According to r²SCAN, monoclinic LaAuAl [C2/m] has a resistivity ρ at 300 K of 44.6 μΩ·cm.
According to r²SCAN, tetragonal Zr<sub>4</sub>Mo [I4/m] has a resistivity ρ at 300 K of 69.5 μΩ·cm.
According to PBEsol, orthorhombic Ru<sub>2</sub>CuNi [Pmm2] has a resistivity ρ at 300 K of 11.9 μΩ·cm.
According to r²SCAN, tetragonal MgAgCu<sub>2</sub> [I-4m2] has a resistivity ρ at 300 K of 3.8 μΩ·cm.
According to PBEsol, rhombohedral BaPtZnIn [R3m] has a resistivity ρ at 300 K of 32.0 μΩ·cm.
At the r²SCAN level, tetragonal TaPt<sub>2</sub>Ni [I4/mmm] shows a resistivity ρ at 300 K of 10.1 μΩ·cm.
Experiment gives MgB2 (P6/mmm) a resistivity of 8 μΩ cm (AlB2 type, 273 K). At the PBEsol level, AlB2-type MgB2 [P6/mmm] shows a resistivity ρ at 300 K of 5.8 μΩ·cm.
At the r²SCAN level, tetragonal Ti<sub>3</sub>Si [I4/mmm] (cell parameters taken from Ti<sub>3</sub>Ge) shows a resistivity ρ at 300 K of 48.0 μΩ·cm.
According to r²SCAN, tetragonal Lu<sub>4</sub>N<sub>3</sub> [I4/mmm] (cell parameters taken from Y<sub>4</sub>N<sub>3</sub>) has a resistivity ρ at 300 K of 58.5 μΩ·cm.
According to r²SCAN, Y2ZnAl [P4/mmm] (remark: doubtful: two programs disagree under PBEsol) has a resistivity ρ at 300 K of 33.8 μΩ·cm.
At the PBEsol level, MgYNiCu [F-43m] shows a resistivity ρ at 300 K of 20.5 μΩ·cm.
According to r²SCAN, tetragonal SrCoGa [P4/nmm] (remark: doubtful) has a resistivity ρ at 300 K of 48.6 μΩ·cm.
At the PBEsol level, TiRu3Al2 [Cmmm] shows a resistivity ρ at 300 K of 13.7 μΩ·cm.
According to PBEsol, BaZrPt [P4/nmm] has a resistivity ρ at 300 K of 32.9 μΩ·cm.
According to PBEsol, tetragonal SrZnPt<sub>2</sub>Sn [I-4m2] has a resistivity ρ at 300 K of 14.5 μΩ·cm.
At the PBEsol level, Mg3ZrIr4 [P4/mmm] (on the lattice of Mg3TaIr4) shows a resistivity ρ at 300 K of 4.4 μΩ·cm.
According to r²SCAN, Ca2RhAgN [P4/mmm] has a resistivity ρ at 300 K of 8.2 μΩ·cm.
At the r²SCAN level, tetragonal Zn<sub>3</sub>Ir [I4/mmm] (cell parameters taken from Zn<sub>3</sub>Al) shows a resistivity ρ at 300 K of 24.3 μΩ·cm.
At the r²SCAN level, HfZrSnN [P-6m2] shows a resistivity ρ at 300 K of 20.5 μΩ·cm.
At the PBEsol level, tetragonal YCoGa<sub>5</sub> [P4/mmm] shows a resistivity ρ at 300 K of 12.9 μΩ·cm.
Experimentally, YIn3 (Pm-3m) has a resistivity of 8 μΩ cm (single crystal, 295 K, four-wire resistance). At the r²SCAN level, hexagonal YIn<sub>3</sub> [P6<sub>3</sub>/mmc] shows a resistivity ρ at 300 K of 37.6 μΩ·cm.
Experiment gives V2CGe (P63/mmc) at ambient pressure a resistivity of 21 μΩ cm (295 K). At the PBEsol level, V2CGe [P63/mmc] (at 3 GPa) shows a resistivity ρ at 300 K of 21.8 μΩ·cm.
At the PBEsol level, tetragonal Ag<sub>2</sub>AuCu [P4/mmm] shows a resistivity ρ at 300 K of 2.6 μΩ·cm.
At the PBEsol level, orthorhombic CaRhAg [Imma] shows a resistivity ρ at 300 K of 36.4 μΩ·cm.